DFT results

Co₄Cu₃Al₇ in P3m1 by DFT-PBE => magnetic moment 0.23 μB per atom
NaLiTaNbO₆ in C2 by PET-OMAD-S (machine-learned potential) => volume 12.9 Å³ per atom
PtNiCu₂Al₄ in Pmmm, -3% equibiaxial strain in (001), other strain components zero by r2SCAN+rVV10 => calculated band gap E_g 0.00 eV
Al₄P₃As in Amm2 by DFT (LDA) => maximum distance from As to its first-shell neighbors 2.420 Å
Cd₂SSe in P4̄m2 by GW (G0W0 from PBE) => calculated band gap E_g 1.57 eV
AsAlO3 in R3m by PBEsol+D3(BJ) => volume 10.9 Å³ per atom
SiO2 in Fddd by PET-OMAD-S (machine-learned potential) => volume 13.9 Å³ per atom [lab value: SiO2 (P3121): volume 12.56 Å³/atom (diffraction)]
HfTa₃Si₈ in Amm2 by DFT-PBE => theoretical density 8.487 g/cm³, ⟨d_NN⟩ 2.536 Å, unit cell dimension a 7.206 Å, unit cell dimension b 3.597 Å, c lattice constant 14.28 Å, mean distance between the tantalum site and the 10 closest atoms 2.729 Å